Simulation summary

CuC₂N₃ (space group Cmcm), under biaxial strain of -1% in the (010) plane | r2SCAN+D3(BJ) (remark: doubtful: it relaxed to a cell whose proportions differ from the given one's by over 8%) | volume 12.7 Å³ per atom
Ru2Cu (space group R32) | r2SCAN+D3(BJ)+SOC | volume 12.8 Å³ per atom
GeSi10C (space group P3m1), +0.75% biaxial strain in the (11-20) plane | MACE-MPA-0 (machine-learned potential) | volume 19.3 Å³ per atom
Mo, under biaxial strain of -1.6% in the (110) plane | r²SCAN | volume 15.3 Å³ per atom [measured: unstrained Mo (Im-3m): volume = 15.59 Å³/atom (diffraction)]
SnGeSi (space group P3m1), +1% biaxial strain in the (0001) plane | HSE | volume 26.1 Å³ per atom
zinc-blende Si₀.₅Ge₀.₅, +2.4% strain applied along the [001] axis | HSE | volume 21.6 Å³ per atom
Hg4ZnSeTe4 (space group R3m) | GGA-PBEsol | volume 32.0 Å³ per atom
PdAuIn₂ (space group Immm) | GGA-PBEsol | volume 18.3 Å³ per atom
MgCdSc₈Zr₂ (space group I4/mmm), under biaxial strain of +1.6% in the (110) plane | HISS | volume 24.8 Å³ per atom
TiWCoCu (space group Pmmm), -1% strain applied along the [001] axis | optB88-vdW | volume 13.4 Å³ per atom
MgBe4S2Se3 (space group Imm2) | r²SCAN | volume 17.6 Å³ per atom
Pb₂Sb₂O₇ (space group C2/m) | SevenNet-0 (machine-learned potential) | volume 19.1 Å³ per atom [measured: Pb2Sb2O7 (Fd-3m): volume = 12.78 Å³/atom (diffraction)]
Sc4PdNi2Cu (space group R-3m) | PET-OMAD-S (machine-learned potential) | volume 16.1 Å³ per atom
cubic In₂Ge₂O₇ | MACE-MPA-0 (machine-learned potential) | volume 10.9 Å³ per atom [measured: In2Ge2O7 (C2/m): volume = 12.54 Å³/atom (diffraction)]
NiSbO₂ (space group C222₁), +2% strain applied along the [100] axis | GGA-PBEsol | volume 13.4 Å³ per atom
ordered Sn₀.₁₂₅Ge₀.₂₅Si₀.₆₂₅ (space group P4̄2m), +2% strain applied along the [001] axis | GFN1-xTB (tight binding) | volume 23.8 Å³ per atom
CaTe (space group P6₃/mmc) | vdW-DF3-opt1 | volume 31.6 Å³ per atom [measured: CaTe (Fm-3m): volume = 31.93 Å³/atom (diffraction)]
Zr5Mo (space group C2/m), +2.4% biaxial strain in the (001) plane | r2SCAN+D3(BJ)-ATM | volume 22.1 Å³ per atom
FeNbVO₆ (space group P1) | BEEF-vdW | volume 12.5 Å³ per atom
TlSiTe3 (space group C2/m) | rVV10 | volume 33.3 Å³ per atom
HfAlC₂ (space group P4/mmm) | GGA-PBEsol | volume 11.2 Å³ per atom
ordered Ta₀.₅Nb₀.₅W₃ (space group P4/mmm) | HISS | volume 16.1 Å³ per atom
GaAl₂N₃ (space group I4/mmm), under biaxial strain of -1.6% in the (001) plane | r²SCAN | volume 8.5 Å³ per atom
ScRuNiAl (space group F-43m) | PET-OMat-S (machine-learned potential) | volume 14.4 Å³ per atom
ordered Sn₀.₅Ge₀.₅As (space group I4̄2d) | HSE | volume 25.2 Å³ per atom
H4NF (space group P63mc), at 3 GPa | HSE | volume 9.3 Å³ per atom [measured: H4NF (P63mc) at ambient pressure: volume = 10.17 Å³/atom (diffraction)]
Ge7Si3 (space group R3m), +1.6% biaxial strain in the (11-20) plane | GGA-PBEsol | volume 22.4 Å³ per atom
ZrGe (space group Fm-3m) | LDA | volume 19.3 Å³ per atom
BaSr₂Tl₃S₃Cl₃ (space group Cm), under biaxial strain of -1% in the (001) plane | r²SCAN | volume 32.0 Å³ per atom
MgZnHg₂S₄ (space group I4̄2m) | HSE | volume 23.5 Å³ per atom
V₂InN (space group P6₃/mmc) | r2SCAN+rVV10 | volume 12.9 Å³ per atom
InGaPSb (space group R3m), +1.2% uniaxial strain along [0001] | PET-OMat-S (machine-learned potential) | volume 28.5 Å³ per atom